Crystal; Symmetry; experiment; Theory; Mean atomic volume [Å3/atom]
monoclinic C2 Ti3; C2/m, No. 12; -; r2SCAN; 12.1
monoclinic La3 Li1 Mn1 O7; P2_1/m, No. 11; -; r2SCAN+U; 12.4
orthorhombic B7 Mg1; Imma, No. 74; volume = 7.95 Å³/atom (293 K, diffraction); r2SCAN+rVV10; 7.8
pyrochlore Cd2Sb2O7; -; -; HSE06; 12.4
CuHg2AlS4; I-4; -; r2SCAN; 21.8
monoclinic Hf5 N5 Ti1; C2/m, No. 12; -; r2SCAN; 12.2
monoclinic Ba1 In3 Mg9; C2/m, No. 12; -; r2SCAN; 24.9
LiCaAlF6 (LiCAF); -; volume = 11.63 Å³/atom (diffraction); PBE0; 11.7
monoclinic Cu16 Hg7 Re1 S8 Si8 Te24; Cm, No. 8; -; r2SCAN; 25.5
tetragonal Ag1 Cd2 In1 Se4; I-42m, No. 121; -; r2SCAN+rVV10; 28.0
rhombohedral O6 Sn3 W1; R-3, No. 148; -; HSE06; 15.0
monoclinic As1 Cd2 Ge2 P3; C2, No. 5; -; HSE06; 23.1